LDA run on cubic LiRuCd2 [Fm-3m] finished: mean carrier speed at the Fermi energy = 4.861 10⁵ m/s
LDA run on tetragonal zinc silicon phosphide (ZnSiP2) [P4/mmm] (remark: doubtful) finished: mean carrier speed at the Fermi energy = 9.936 10⁵ m/s
r2SCAN run on Cu3Au-type ScPt3 (remark: doubtful) finished: mean carrier speed at the Fermi energy = 4.021 10⁵ m/s
vdW-DF-cx run on trigonal ScInSiS [P3m1] finished: mean carrier speed at the Fermi energy = 2.661 10⁵ m/s
PBE run on hexagonal HfZrN2 [P-6m2], under biaxial strain of +2.4% in the (0001) plane, other dimensions fixed (remark: doubtful) finished: mean carrier speed at the Fermi energy = 4.492 10⁵ m/s
PBEsol run on WMoNi2 [Pmm2] (remark: doubtful) finished: mean carrier speed at the Fermi energy = 3.275 10⁵ m/s
PBEsol run on L12 Au3Ni [Pm-3m], under 4 GPa finished: mean carrier speed at the Fermi energy = 4.938 10⁵ m/s
PBE run on Pb [Fm-3m] finished: mean carrier speed at the Fermi energy = 13.41 10⁵ m/s, direction-averaged Drude plasma frequency = 8.901 eV, orientation-averaged ρλ product = 8.536 10⁻¹⁶ Ω m²; vs experiment: plasma energy 7.36 eV (Drude fit by eye to infrared optical constants)
PBE+D3(BJ) run on rhombohedral Hg2AsCl [R3m] (remark: doubtful) finished: mean carrier speed at the Fermi energy = 3.214 10⁵ m/s
PBEsol run on rhombohedral InTaO2 [R-3m], under 15 GPa (remark: doubtful) finished: mean carrier speed at the Fermi energy = 6.869 10⁵ m/s
optB88-vdW run on 1T-germanium diselenide [P-3m1], at the lattice parameters of SnSe2 finished: mean carrier speed at the Fermi energy = 3.165 10⁵ m/s
PBE+D3(BJ) run on orthorhombic NaAlOSe [Pmm2] finished: mean carrier speed at the Fermi energy = 5.268 10⁵ m/s
PBE run on tetragonal MoFeNi2 [P4/mmm] (remark: doubtful) finished: mean carrier speed at the Fermi energy = 3.135 10⁵ m/s, near-E_F spin polarization = -22.94 %
revPBE run on hexagonal ZrTiN2 [P-6m2] (remark: doubtful) finished: mean carrier speed at the Fermi energy = 4.249 10⁵ m/s
r2SCAN run on cubic MgPd [Pm-3m], at the lattice parameters of MgAg (remark: doubtful) finished: mean carrier speed at the Fermi energy = 6.684 10⁵ m/s
LAK run on GaPb3 [Fm-3m] (remark: doubtful) finished: mean carrier speed at the Fermi energy = 9.806 10⁵ m/s
PBEsol run on cubic gold (Au) [Im-3m] finished: mean carrier speed at the Fermi energy = 14.02 10⁵ m/s, c11 = 165.5 GPa, c12 = 175.4 GPa, c44 = 71.47 GPa
WC run on delta-tantalum nitride finished: mean carrier speed at the Fermi energy = 10.03 10⁵ m/s
PBE run on TaNbP2 [P3m1] finished: mean carrier speed at the Fermi energy = 2.257 10⁵ m/s
PBEsol run on tetragonal TiNbN2 [P4/mmm], under biaxial strain of +1.6% in the (110) plane (remark: doubtful) finished: mean carrier speed at the Fermi energy = 7.380 10⁵ m/s
PBE run on trigonal ZrSiCSn [P3m1] (remark: doubtful) finished: mean carrier speed at the Fermi energy = 2.633 10⁵ m/s
LDA run on trigonal CoZnO2 [P3m1], under biaxial strain of -3% in the (0001) plane (remark: not the ground state) finished: mean carrier speed at the Fermi energy = 1.374 10⁵ m/s, near-E_F spin polarization = -43.50 %, largest local magnetic moment (spin contribution) = 2.183 Bohr magnetons, mean in-plane stress σ_∥ (positive = tensile) = -6.019 GPa
rev-vdW-DF2 run on tetragonal HgSnS2 [P4mm] finished: mean carrier speed at the Fermi energy = 8.159 10⁵ m/s
LDA (VWN) run on cubic PtCu3 [Pm-3m] (remark: doubtful) finished: mean carrier speed at the Fermi energy = 5.863 10⁵ m/s
r2SCAN run on alpha-zirconium [P63/mmc], under biaxial strain of -1.5% in the (10-10) plane (remark: doubtful) finished: mean carrier speed at the Fermi energy = 3.425 10⁵ m/s
PBE run on Bi3Ge [Cm] (remark: doubtful) finished: mean carrier speed at the Fermi energy = 8.756 10⁵ m/s
LDA run on CoFeSe2 [P-4m2] finished: mean carrier speed at the Fermi energy = 3.448 10⁵ m/s
MS2 run on tetragonal MgIn3 [P4/mmm], optimized from a Cmmm geometry (remark: doubtful) finished: mean carrier speed at the Fermi energy = 9.315 10⁵ m/s
PBE run on tetragonal Al2CoNi [P4/mmm] (remark: doubtful) finished: mean carrier speed at the Fermi energy = 4.762 10⁵ m/s
WC run on AuCu3-type YTl3 finished: mean carrier speed at the Fermi energy = 7.128 10⁵ m/s
rev-vdW-DF2 run on hexagonal indium nitride (InN) [P-6m2] finished: mean carrier speed at the Fermi energy = 4.016 10⁵ m/s, energy relative to wurtzite = 538.3 meV/atom
LDA run on 1T-titanium diselenide [P-3m1], under biaxial strain of -1% in the (0001) plane finished: mean carrier speed at the Fermi energy = 4.687 10⁵ m/s, E(ε) − E(0) = 2.280 meV/atom, mean in-plane stress σ_∥ (positive = tensile) = -1.490 GPa